Simulation summary

trigonal Ga3PAs2 (space group P3m1), with the lattice vectors of Al3PAs2 by GFN1-xTB (tight binding) => elastic constant C44 31.14 GPa, Poisson's ratio (Hill average) 0.331, longitudinal speed of sound in a polycrystal 5.309 km/s, transverse speed of sound in a polycrystal 2.669 km/s, elastic Debye temperature 320.4 K
trigonal Al3Ga5Se6S2 (space group P3m1) by SevenNet-0+D3(BJ) (machine-learned potential) => elastic constant C44 6.47 GPa, Poisson's ratio (Hill average) 0.285
rhombohedral RuBiO3 (space group R3c) by MACE-MPA-0 (machine-learned potential) => elastic constant C44 48.16 GPa, Poisson's ratio (Hill average) 0.366, longitudinal speed of sound in a polycrystal 4.298 km/s, transverse speed of sound in a polycrystal 1.976 km/s, elastic Debye temperature 283.6 K
hexagonal Al3Mn6TaAs3 (space group P-6m2) by PET-OMat-S (machine-learned potential) => elastic constant C44 78.36 GPa, Poisson's ratio (Hill average) 0.207, longitudinal speed of sound in a polycrystal 5.800 km/s, transverse speed of sound in a polycrystal 3.524 km/s, elastic Debye temperature 480.9 K
rhombohedral ordered InTe0.5Se0.5 (space group R3m) by LDA (remark: doubtful) => elastic constant C44 9.82 GPa, Poisson's ratio (Hill average) 0.282
MgHg4S4Se (space group R3m) by PET-OMat-S (machine-learned potential) => elastic constant C44 14.21 GPa, Poisson's ratio (Hill average) 0.348, longitudinal speed of sound in a polycrystal 3.308 km/s, transverse speed of sound in a polycrystal 1.596 km/s, elastic Debye temperature 178.3 K
rhombohedral CoMn3O4 (space group R-3m) by MACE-MPA-0 (machine-learned potential) => elastic constant C44 54.08 GPa
rhombohedral Sn2ZnCdO6 (space group R3) by MACE-MPA-0 (machine-learned potential) => elastic constant C44 17.71 GPa, Poisson's ratio (Hill average) 0.374, longitudinal speed of sound in a polycrystal 5.127 km/s, transverse speed of sound in a polycrystal 2.301 km/s, elastic Debye temperature 331.6 K
B2 CoAl (space group Pm-3m) by r²SCAN => elastic constant C44 163.0 GPa, Poisson's ratio (Hill average) 0.225, longitudinal speed of sound in a polycrystal 7.718 km/s, transverse speed of sound in a polycrystal 4.595 km/s, elastic Debye temperature 676.3 K; vs experiment: Debye temperature 630 K (calorimetric, adiabatic low-temperature calorimetry)
tetragonal CdBrI (space group P-4m2) by PET-OMAD-S+D3(BJ) (machine-learned potential) => elastic constant C44 9.36 GPa
PbGeSi6 (space group P3m1) by PET-MAD-S 1.6 (machine-learned potential) => elastic constant C44 35.02 GPa
tetragonal V2GdLaO8 (space group I-4m2) by MACE-MPA-0 (machine-learned potential) => elastic constant C44 37.29 GPa, Poisson's ratio (Hill average) 0.348, longitudinal speed of sound in a polycrystal 5.829 km/s, transverse speed of sound in a polycrystal 2.814 km/s, elastic Debye temperature 382.3 K